Simulation summary

monoclinic ZrPtP₂F₂ (Pm, No. 6), 2D form, 2-layer slab by rev-vdW-DF2 (remark: doubtful) -> electron work function 4.93 eV
tetragonal CaAu₂O₄ (I4₁/a, No. 88) by MACE-MPA-0 (machine-learned potential) -> highest phonon frequency at q = 0 for the cell used in the calculation 563.6 cm⁻¹
rhombohedral GaAlN₂ (R3m, No. 160), (112̄0) face, thickness t = 7.8 Å by PBE+D4 (remark: doubtful: it includes the strain energy of another functional's geometry) -> surface energy 2.49 J m-2
TaMoN (P4/nmm), (100) surface, 7.7 Å film by PBE -> electron work function 3.96 eV
AlSb (F-43m), (110) surface, 11.0 Å film by HSE06@PBE -> E_vac − E_CBM 4.01 eV [measured: electron affinity 3.65 eV (single crystal, (110) face, photoelectric threshold minus gap)]
tetragonal CdAlGaSe₄ (I4̄, No. 82) by PET-OMAD-S+D3(BJ) (machine-learned potential) -> incompressibility 41 GPa
monoclinic K₈Sb₅P (Cm, No. 8) by PET-MAD-S 1.6 (machine-learned potential) -> v_t (polycrystal) 1.843 km s⁻¹, elastic Debye temperature θ_D 180.6 K
orthorhombic V₂CoNiSiGe (I2₁2₁2₁, No. 24) by RPBE -> calculated energy gap 0.00 eV
AuCuSn₂, (101̄0) slab, t ≈ 7 Å, outermost Sn atoms replaced with Sb by r²SCAN -> density of states within about 0.2 eV of the Fermi energy 0.338 states/eV per atom
rhombohedral AlTaCSi (R3m, No. 160), neutral Vac_Si, 28 atoms per supercell, pure elements as reference by r²SCAN -> energy of formation 1.48 eV
orthorhombic Ta₂O₅ (Cmmm, No. 65), (010) face, thickness t = 13.1 Å by PBE -> surface energy 0.60 J m-2
trigonal TaMoS₂Se₂ (P3m1, No. 156), biaxially strained by -1.5% in the (0001) plane by optB88-vdW -> density of states within about 0.4 eV of the Fermi energy 0.358 states/eV per atom
orthorhombic HfSn₃O₈ (Pmmm, No. 47) by HSE06@PBE -> calculated largest E_g near the Fermi energy 3.048 eV, calculated energy gap between occupied and unoccupied states 3.048 eV
hexagonal GaSn (P6₃/mmc, No. 194), (101̄0) face, thickness t = 7.6 Å by PBE -> electron work function 4.06 eV
YScTaNbO8 (P2) by PBEsol -> atomic volume 12.0 Å3/atom
Cd3In (R-3m), (10-10) surface, 3.9 Å film by PBE -> density of states within about 0.2 eV of the Fermi energy 0.589 states/eV per atom
h-ScN (P63/mmc) by r2SCANh -> calculated largest E_g near the Fermi energy 1.465 eV, calculated energy gap between occupied and unoccupied states 1.465 eV [measured: ScN (rock salt, Fm-3m): band gap 1.2 eV (ARPES)]
tetragonal LiFeAs (P4/nmm, No. 129), (100) face, thickness t = 5.7 Å by vdW-DF-C09 -> density of states within about 0.2 eV of the Fermi energy 0.769 states/eV per atom, electron spin polarization in an energy window around E_F -25.83 %, maximum spin magnetic moment on a single atom 1.867 Bohr magnetons
orthorhombic PbCrO₄ (Cmmm, No. 65), (010) face, thickness t = 13.4 Å by PBEsol -> density of states within about 0.2 eV of the Fermi energy 0.417 states/eV per atom, electron spin polarization in an energy window around E_F 88.90 %, maximum spin magnetic moment on a single atom 1.992 Bohr magnetons
trigonal Cd₂MgSeTe₂ (P3m1, No. 156), (112̄0) face, thickness t = 9.1 Å by PBE -> mean nearest-neighbour (NN) spacing 2.693 angstrom, vertical distance between the film's topmost and bottommost nuclei 7.548 angstrom, minimum interatomic distance 2.527 angstrom
monoclinic ScIn₂AlGa₂N₆ (Cm, No. 8) by PET-OMat-S (machine-learned potential) -> formation energy -0.63 eV/atom
MgCdZnO3 (P3m1), neutral Zn-on-Mg antisite, 24-atom cell by HSE06@PBE -> calculated largest E_g near the Fermi energy 2.102 eV, calculated energy gap between occupied and unoccupied states 2.102 eV
rhombohedral Rh₂S₃ (R3̄c, No. 167), (0001) face, thickness t = 10.6 Å by HSEsol -> calculated lowest direct bandgap 1.206 eV [measured: bulk Rh2S3 (Pbcn): band gap 0.8 eV (300 K, thermal activation)]
Mn2FeO6 (Cmce), sheet, 2 layers by LDA (remark: not the ground state) -> net magnetization 0.89 μB/atom
orthorhombic Re₂AlB₂ (Cmmm, No. 65) by PET-MAD-S 1.6 (machine-learned potential) -> incompressibility 318 GPa
hexagonal LiBaBi (P6̄m2, No. 187), (112̄0) face, thickness t = 4.9 Å by PBEsol (remark: doubtful) -> electron work function 1.99 eV
monoclinic TaNbTiVO₈ (Cm, No. 8) by HSE06 -> maximum spin magnetic moment on a single atom 1.420 Bohr magnetons
tetragonal FeCoNi (I4mm, No. 107), Zn_Ni, doped with 11.1% zinc by PBEsol -> lattice constant a 2.459 angstrom, unit cell dimension c 10.63 angstrom, average distance from the dopant site to its 12 nearest neighbors 2.506 angstrom, lattice volume change on a per-atom basis 0.474 %
tetragonal Ti₅Se₄ (I4/m, No. 87), neutral Tiᵢ, 27-atom supercell, Ti-rich conditions by r2SCAN+rVV10 (remark: doubtful: it includes the strain energy of another functional's geometry) -> energy of formation 0.62 eV
orthorhombic Si₃Ge₂C₃ (Fmm2, No. 42), (110) face, thickness t = 4.7 Å by PBE -> E_vac − E_VBM 4.43 eV
α-quartz SiO₂ (P3₁21, No. 152), (0001) face, thickness t = 7.3 Å by HSE06@PBE -> E_vac − E_CBM 4.33 eV [measured: SiO2 (amorphous): electron affinity 0.9 eV (300 K, approximate)]
hexagonal NiFe (P6̄m2, No. 187), (112̄0) face, thickness t = 4.9 Å by PBE (remark: doubtful) -> electron spin polarization in an energy window around E_F -68.73 %